- A15 Nb3Si (Pm-3n), -1.2% biaxial strain in the (111) plane: r²SCAN lattice parameter a 5.075 Å, ρ 7.798 g/cm3, mean NN distance 2.610 Å, shortest Nb–neighbor distance in the first coordination shell 2.538 Å, longest Nb bond length in the first coordination shell 3.157 Å, strain along the (111) plane normal 1.204 % [experiment: unstrained Nb3Si (A15, Pm-3n): a = 5.12 Å (metastable, made by explosive compression); unstrained Nb3Si (hexagonal): density = 7.8 g/cm³]
- orthorhombic NiSi (Pnma): r²SCAN lattice parameter a 5.091 Å, unit-cell edge length b 3.357 Å, lattice parameter c 5.567 Å, ρ 6.058 g/cm3, mean NN distance 2.264 Å, shortest Ni–neighbor distance in the first coordination shell 2.264 Å [experiment: a = 5.15, b = 3.35, c = 5.6 Å (powder, X-ray diffraction, on the paper's own axes), density = 5.97 g/cm³ (orthorhombic, calculated from X-ray lattice constants)]
- Sn2TiTe2Se4 (C2/m), -1% biaxial strain in the (001) plane: r2SCAN+rVV10 lattice parameter a 6.771 Å, unit-cell edge length b 11.43 Å, lattice parameter c 6.317 Å, ρ 5.819 g/cm3, mean NN distance 2.658 Å, shortest Sn–neighbor distance in the first coordination shell 2.690 Å
- Ti2VTe4 (P-1), +1.6% biaxial strain in the (001) plane: GGA-PBEsol lattice parameter a 3.759 Å, unit-cell edge length b 6.911 Å, lattice parameter c 7.282 Å, ρ 6.771 g/cm3, mean NN distance 2.710 Å, shortest Ti–neighbor distance in the first coordination shell 2.696 Å
- VCu8 (I4/mmm), +1.5% uniaxial strain along [001]: GGA-PBEsol (remark: not the ground state) lattice parameter a 7.565 Å, lattice parameter c 3.680 Å, ρ 8.820 g/cm3, mean NN distance 2.506 Å, shortest Cu–neighbor distance in the first coordination shell 2.495 Å, longest Cu bond length in the first coordination shell 2.574 Å
- Zr2NbCo2 (Immm): GGA-PBEsol lattice parameter a 3.779 Å, unit-cell edge length b 5.297 Å, lattice parameter c 8.209 Å, ρ 7.947 g/cm3, mean NN distance 2.539 Å
- In2W3O12 (Pbcn): r²SCAN lattice parameter a 13.42 Å, unit-cell edge length b 9.701 Å, lattice parameter c 9.798 Å, ρ 5.066 g/cm3, mean NN distance 1.812 Å [experiment: a = 13.382, b = 9.614, c = 9.713 Å (diffraction, on the paper's own axes)]
- In4GaP4Bi (R3m), -3% biaxial strain in the (0001) plane: r²SCAN lattice parameter a 4.085 Å, lattice parameter c 53.73 Å, ρ 5.529 g/cm3, mean NN distance 2.515 Å, shortest P–neighbor distance in the first coordination shell 2.369 Å, longest P bond length in the first coordination shell 2.568 Å